Within DFT-r2SCAN, Sn3Ge5 (Cm) (+2% biaxial strain in the (001) plane) is found to have a V/N of 28.0 A^3/atom. B2PSb (C2/m) was studied in DFT-HSE06, where its V/N equals 12.7 A^3/atom. As$_{2}$BGa$_{2}$N (Cm) was studied in DFT-HSE06, where its V/N equals 15.7 A^3/atom. Within DFT-PBEsol, AlPS$_{2}$SeTe (P1) is found to have a V/N of 25.5 A^3/atom. PdPt$_{2}$S$_{5}$Te (Cm) was studied in r2SCAN+D3(BJ), where its V/N equals 19.7 A^3/atom. Within DFT-PBEsol, Pb2SnS2Te (P-3m1) is found to have a V/N of 27.3 A^3/atom. HgTe (P3221) was studied in DFT-r2SCAN, where its V/N equals 32.8 A^3/atom. Measurements on HgTe (F-43m) find a volume of 33.85 Å³/atom (diffraction). NbSi$_{2}$Ti$_{2}$ (P4/mbm) was studied in DFT-PBEsol, where its V/N equals 15.0 A^3/atom. Ga$_{3}$NPSb (P3m1) was studied in mBEEF, where its V/N equals 19.9 A^3/atom. ZrTiPd2Si4 (P4mm) was studied in HSE03, where its V/N equals 15.4 A^3/atom. TiW2Ru (Immm) was studied in AM05, where its V/N equals 14.8 A^3/atom. GaLi$_{2}$ (Cmcm) was studied in DFT-PBEsol, where its V/N equals 15.0 A^3/atom. In the lab, GaLi2 (Cmcm) shows a volume of 15.83 Å³/atom (diffraction).